cubic MgO₂ in Pa-3, no. 205 was studied in GW (G₀W₀@r²SCAN), where its theoretical Eg equals 8.2 eV. As measured, MgO2 (Pa-3) has an optical gap of 4.41 eV (nanostructure, UV-Vis absorption).
rhombohedral AlSiP in R3m, no. 160 was studied in r²SCAN, where its theoretical Eg equals 1.4 eV.